Calculated properties

PBE0+D3(BJ) predicts that the (100) Y$_{2}$ScInN$_{4}$ surface (space group #119) (12.0 Å thick film) has a calculated band gap of 2.79 eV.
rev-vdW-DF2 predicts that In2Ga3BN6 (space group P-6) has a calculated band gap of 0.90 eV.
vdW-DF-C09 predicts that 3R-molybdenum diselenide has a calculated band gap of 0.82 eV. Measurements on MoSe2 (R3m) find an optical gap of 1.54 eV (nanostructure, 1 layer, photoluminescence).
hybrid DFT (HSE06) gives KSn$_{2}$Cl$_{5}$ (space group #140) a calculated band gap of 3.82 eV.
DFT (PBEsol) predicts that the (100) NiAgIn$_{4}$ surface (space group #97) (13.6 Å thick film) has a calculated band gap of 0.00 eV.
HSE06@PBE gives α-quartz silicon dioxide (space group #154) a calculated band gap of 7.69 eV. Measurements on SiO2 (P3221) find a band gap of 9.0 eV (quartz, approximate).
DFT (PBE) gives Pt$_{2}$Ni$_{2}$Ga$_{3}$Al$_{3}$ (space group #6) a calculated band gap of 0.00 eV.
HSEsol gives a two-dimensional (2D) nanosheet of Zr$_{2}$Se$_{2}$TeS (remark: doubtful: the step to a band edge, which was taken from another method's bands, may not hold here) a calculated band gap of 0.00 eV.
HSE06@PBE predicts that the (001) surface of rutile HfO2 (space group P42/mnm) (14.6 Å film) has a calculated band gap of 5.20 eV. Experiment gives bulk HfO2 (P21/c) a band gap of 5.9 eV.
hybrid DFT (HSE06) predicts that YCd$_{4}$SbS$_{3}$O (space group #47) has a calculated band gap of 0.00 eV.
hybrid DFT (HSE06) predicts that the (10$\bar{1}$0) wurtzite aluminium phosphide surface (16.7 Å thick film) has a calculated band gap of 2.53 eV. As measured, bulk AlP (F-43m) has a band gap of 2.45 eV (300 K, indirect).
vdW-DF-C09 gives the (11-20) surface of MgZn3O4 (space group P3m1) (6.5 Å film) a calculated band gap of 1.96 eV. When Mg0.25Zn0.75O (alloy, wurtzite, P63mc) is measured, the band gap is 3.8 eV (film, 300 K, optical absorption).
hybrid DFT (HSE06) gives the (11-20) surface of Sn2STe (space group R-3m) (8.5 Å film) a calculated band gap of 1.08 eV.
DFT (PBE) predicts that beta-silicon nitride has a calculated band gap of 4.25 eV. Experimentally, Si3N4 (amorphous) has a band gap of 5.0 eV (298 K).
hybrid DFT (HSE06) gives the (10$\bar{1}$0) wurtzite aluminum arsenide surface (13.8 Å thick film) a calculated band gap of 2.14 eV. Experiment gives bulk AlAs (F-43m) a band gap of 2.16 eV (298 K).
hybrid DFT (HSE06) gives the (11$\bar{2}$0) BAlP$_{2}$ surface (space group #160) (8.8 Å thick film) a calculated band gap of 1.18 eV.
HSE06@PBE predicts that α-platinum(IV) oxide (space group #164) has a calculated band gap of 2.82 eV. Experimentally, PtO2 (P-3m1) has a band gap of 1.3 eV (film, optical).
HSE06+D3(BJ) gives the (100) surface plane of thorium germanate (ThGeO$_{4}$) (space group #141) (10.9 Å thick film) a calculated band gap of 5.40 eV.
HSE06@PBE predicts that the (101) surface plane of lithium magnesium nitride (LiMgN) (space group #131) (11.5 Å thick film) has a calculated band gap of 2.24 eV. When bulk LiMgN (alloy, Fm-3m) is measured, the band gap is 3.3 eV.
hybrid DFT (HSE06) gives rhombohedral BaTiO3 (space group R3m) a calculated band gap of 3.74 eV. When BaTiO3 (P4mm) is measured, the band gap is 3.25 eV.
LDA (VWN) predicts that a two-dimensional (2D) nanosheet of HfPtS$_{4}$ (space group #10) (thickness of 3 layers) (remark: doubtful: the cells may differ in a second way, such as a distortion that only some of them made, so their differences needn't come from the stated change) has a calculated band gap of 0.75 eV.
DFT (PBE) predicts that In$_{2}$Ga$_{2}$AlSb$_{5}$ (space group #8) has a calculated band gap of 0.00 eV.
DFT (PBEsol) gives KNbO3 (space group Pm-3m) a calculated band gap of 1.46 eV.
PBE0@PBE gives a thin film exposing the (001) face of silver(I) chloride (AgCl) (thickness ≈ 11 Å, Li substituted for the outermost Ag) a calculated band gap of 4.28 eV.
DFT (PBE) predicts that CdTeMoO6 (space group P-421m) has a calculated band gap of 3.14 eV. In the lab, CdTeMoO6 (P-421m) shows a band gap of 3.59 eV (tetragonal).
DFT (PBE) gives the (11-20) surface of MgCdTe2 (space group P3m1) (6.8 Å film) a calculated band gap of 2.51 eV.
DFT (PBEsol) predicts that a thin film exposing the (110) face of ordered Mg$_{0.5}$Zn$_{0.5}$O (slab thickness ca. 8 Å, Miller indices {100} in the underlying cubic lattice, Sn substitution at the outermost Zn positions) has a calculated band gap of 1.82 eV.
DFT (PBEsol) predicts that sphalerite (zinc sulphide) has a calculated band gap of 2.09 eV. Experimentally, ZnS (F-43m) has a band gap of 3.8 eV (sphalerite, p-type).
DFT (LDA) predicts that Si$_{5}$C$_{3}$SnGe (space group #8) has a calculated band gap of 0.00 eV.
r2SCAN+rVV10 gives the (110) ordered Sc$_{0.5}$In$_{0.5}$N surface (space group #123) (11.4 Å thick film) a calculated band gap of 0.38 eV.
DFT (r2SCAN) predicts that LaPtGa (space group #189) has a calculated band gap of 0.00 eV.
HSE06@PBE gives the (100) NaLiGa$_{2}$Te$_{4}$ surface (space group #82) (10.1 Å thick film) a calculated band gap of 2.33 eV.